DFT results

ZnGa₂TeSe₃ (P2/m) was studied in r2SCAN+rVV10, where its incompressibility equals 36 GPa. CuHg₂AlS₄ (I-4) was studied in Boltzmann equation in r2SCAN+rVV10, where its relative coherence contribution to the lattice thermal conductivity at 300 K (dispersion-corrected r2SCAN) equals 15.59 %, its κL anisotropy (max/min) at 300 K from the r²SCAN phonon BTE equals 1.02, its r2SCAN BTE phonon thermal conductivity κph in the direction of poorest heat conduction at 300 K equals 0.75 W m-1 K-1, its r2SCAN+vdW average phonon linewidth-to-frequency ratio at 300 K equals 4.6 % and its κl,avg (300 K, phonon BTE, r2SCAN) equals 0.76 W m-1 K-1. Within Boltzmann equation in r2SCAN, wurtzite boron phosphide is found to have a relative coherence contribution to the lattice thermal conductivity at 300 K (BTE, r2SCAN) of 0.02 %, a κL anisotropy (max/min) at 300 K from the r²SCAN phonon BTE of 1.23, a r2SCAN BTE phonon thermal conductivity κph in the direction of poorest heat conduction at 300 K of 347.39 W m-1 K-1, a mean fractional phonon linewidth at T = 300 K from r²SCAN Boltzmann transport calculations of 0.15 % and an avg. lattice thermal conductivity (LTC) at 300 K with the r2SCAN meta-GGA of 400.5 W m-1 K-1. Measurements on BP (F-43m) find a thermal conductivity of 490 W/(m K) (295 K, time-domain thermoreflectance). TaSbO4 (I41/amd) was studied in DD-r2SCANH with spin-orbit coupling, where its DD-r²SCANH Eg(min. direct) − Eg(fundamental) equals 0.59 eV. NiAu₂GeO₄ (P2/c) was studied in r2SCAN+U, where its E_form equals -1.09 eV per atom. AcTaO₄ (Cmc2₁) was studied in r2SCAN+rVV10, where its incompressibility equals 150 GPa. The (131) surface of CaFe3O5 (Cmcm) was studied in r²SCAN, where its surface energy γ equals 0.94 J/m². gamma-iron disilicide was studied in r²SCAN, where its volumetric mass density equals 4.80 g/cm^3, its signed distance to the hull of all other phases (positive above) equals 205 meV per atom, its cohesive energy of the solid equals 4.75 eV per atom and its DOS at the Fermi level equals 0.76 per eV per atom. Experiment gives FeSi2 (Cmce) a density of 4.94 g/cm³ (298 K, X-ray density). Sr₄GeI₄ (C2/m) was studied in r2SCAN+rVV10, where its r2SCAN Boltzmann-transport lattice thermal conductivity κl along the best-conducting direction at 300 K equals 1.57 W m-1 K-1. Within r2SCAN+rVV10, Li₂Nb₅C₃ (R-3m) is found to have a net magnetization of 0.00 μB per atom. Within r²SCAN, NaZr₃N₄ (Pm-3m) is found to have a G-modulus of 171 GPa and a Young's modulus E of 412 GPa. The (100) facet of Y₂AlGe₃ (Pnma) was studied in PBEsol, where its WF equals 4.14 eV. Within r2SCAN+rVV10, gold(I,III) chloride (AuCl₂) (P-1) is found to have a volume of 24.7 Å³ per atom. Experiment gives it a volume of 25.38 Å³/atom (diffraction). PrAg₂Si₂ (I4/mmm) was studied in linear response in r2SCAN, where its r2SCAN e-ph coupling parameter λ (incl. SOC correction, if any) equals 0.24. MnTaO₄ (P-1) was studied in r2SCAN+U, where its phonon mean free path at 50% cumulative lattice thermal conductivity at 300 K (BTE, r2SCAN+U) equals 49.7 nm and its 4-phonon to total scattering rate ratio τ_4ph⁻¹/τ_tot⁻¹ for heat-carrying modes (phonon BTE, r2SCAN+U, 300 K) equals 4.1 %. Within r2SCANh, Na₃LaO₃ (Pm-3m) is found to have a net magnetization of 0.00 μB per atom. Within HSE06, K₂SiP₂ (Ibam) is found to have an E_form of -0.55 eV per atom. CaRh₂Ge₂ (I4/mmm) was studied in phonons alone in r2SCAN, at 300 K, where its electron MFP at 300 K (r²SCAN, incl. SOC correction if any) equals 14.4 nm and its resistivity due to electron-phonon scattering at 300 K equals 13.18 micro-ohm cm. Within DD-RSH-CAM, Sc₂TiO₅ (Cmc2₁) is found to have a theoretical E_gap of 6.56 eV. Within r²SCAN, alpha-samarium is found to have a volume of 34.5 Å³ per atom. Measurements on Sm (R-3m) find a volume of 33.12 Å³/atom (diffraction). Ga₂GeSe (I-42d) was studied in r2SCAN+rVV10, where its m*e along the lightest axis equals 0.06 m_0, its m*e along the heaviest axis equals 0.07 m_0, its energy of the next band above the CBM at the same k-point, relative to the CBM equals 0.86 eV, its minimum interband spacing to the next-higher band over near-edge electron states equals 0.77 eV, its abs(Ec↑ − Ec↓) equals 0.00 eV and its hole effective mass in the lightest direction equals 0.47 m_0. Within r²SCAN, the (510) facet of η′-Cu₆Sn₅ is found to have a surface energy γ of 0.89 J/m². Within DD-r2SCANH with spin-orbit coupling, ordered MgTe₀.₇₅S₀.₂₅ (R3m) is found to have a DD-r²SCANH Eg(min. direct) − Eg(fundamental) of 0.00 eV. Fe₃AlH (Pm-3m) was studied in r2SCAN, at 300 K with vibrations, where its vibrationally corrected r²SCAN volume at 300 K equals 10.33 Å³ per atom. YMoN₂ (Pnma) was studied in anisotropic Eliashberg theory in r2SCAN, where its Tc (anisotropic Eliashberg, r2SCAN) equals 0.0 K. YAlGeO₅ (Pbam) was studied in r²SCAN, where its lattice thermal conductivity κa at 300 K from r2SCAN BTE calculations equals 9.25 W m-1 K-1, its κph(300 K) parallel to b from the Peierls–Boltzmann equation at the r²SCAN level equals 11.21 W m-1 K-1, its lattice thermal conductivity along the c axis at 300 K (BTE, r2SCAN) equals 12.22 W m-1 K-1, its phonon MFP at 50% of cumulative κL at 300 K from the Boltzmann transport equation with r2SCAN equals 68.5 nm, its isotopically pure average lattice thermal conductivity at 300 K (r2SCAN, BTE) equals 11.03 W m-1 K-1 and its four-phonon contribution to the total scattering rate of heat-carrying phonons at 300 K (BTE, r2SCAN) equals 2.7 %. Within r²SCAN, the (001) surface of Ni7PdSi8 (P-1) (no spin) is found to have a WF of 4.79 eV. Within r2SCANh, TbSnO₃Cl (C2/m) (remark: 4f levels left out) is found to have a theoretical minimum direct energy gap of 4.98 eV and a theoretical electronic band gap Eg with SOC included of 4.93 eV. Within r²SCAN, hexagonal La2O2S (P-3m1) is found to have an E_form of -3.46 eV per atom. Experiment gives it a formation enthalpy of -1724 kJ/mol (powder, average of compiled experimental values). Within r2SCAN+rVV10, the (121) facet of ordered Sr₀.₂₅Ca₀.₇₅MgSi₂O₆ (P2) is found to have a surface energy γ of 1.37 J/m². Within r²SCAN, the (10-12) facet of Ti₃V₂Ge₃ (P6₃/mcm) is found to have a WF of 4.32 eV. Ca₄ZnO₅ (C2/m) (temperature: 300) was studied in Boltzmann equation in r2SCAN, where its average frequency-normalised phonon broadening at 300 K at the r2SCAN level equals 21.7 %.